DFT results

PBEsol+D3 gives SnCu₂As₂ (#122) a volume of 19.9 Å³/atom. MACE-MPA-0 (machine-learned potential) predicts that NiAg₈ (#139) has a volume of 17.2 Å³/atom. PET-MAD-S 1.6 (machine-learned potential) gives In₆AsP₅ (#157) a volume of 26.2 Å³/atom. MACE-MPA-0+D3(BJ) (machine-learned potential) predicts that WAlO4 (C2/m) (+1.2% biaxial strain in the (001) plane) (remark: doubtful) has a volume of 10.6 Å³/atom. Experimentally, unstrained WAlO4 (C2/m) has a volume of 9.78 Å³/atom (diffraction). DFT-HSE06 gives Sc4CoCu2Ga (R-3m) (+1.2% biaxial strain in the (10-10) plane) a volume of 17.3 Å³/atom. PET-MAD-S 1.6 (machine-learned potential) gives SnTi₂ (#194) a volume of 18.2 Å³/atom. Experiment gives SnTi2 (P63/mmc) a volume of 17.81 Å³/atom (diffraction). DFT-r2SCAN predicts that Ru₆TiGe₆ (#191) has a volume of 15.3 Å³/atom. DFT-r2SCAN predicts that Sc8Pt4Cu2ZnCd (P2/m) (-1.6% biaxial strain in the (001) plane) has a volume of 17.7 Å³/atom. r²SCAN-L predicts that HgAg₂Br₂I₂ (#1) has a volume of 35.3 Å³/atom. DFT-r2SCAN predicts that Sn₄PdCa (#63) has a volume of 25.0 Å³/atom. DFT-PBEsol gives Cu₈AuPd₅ (#38) (2.5 GPa) (remark: doubtful: it relaxed to a cell whose proportions differ from the given one's by over 8%) a volume of 12.7 Å³/atom. DFT-PBEsol gives ZrGe (#194) a volume of 20.8 Å³/atom. DFT-r2SCAN gives IrCo6Ni5 (Cmmm) a volume of 11.0 Å³/atom. DFT-PBEsol gives Fe₆CN₂ (#162) (10 GPa) a volume of 8.7 Å³/atom. PET-OMat-S (machine-learned potential) predicts that Ni₅PdFe₄Mn₂ (#25) has a volume of 12.0 Å³/atom. rev-vdW-DF2 gives HfSnPtSe6 (R3) (at 1 GPa) a volume of 23.9 Å³/atom.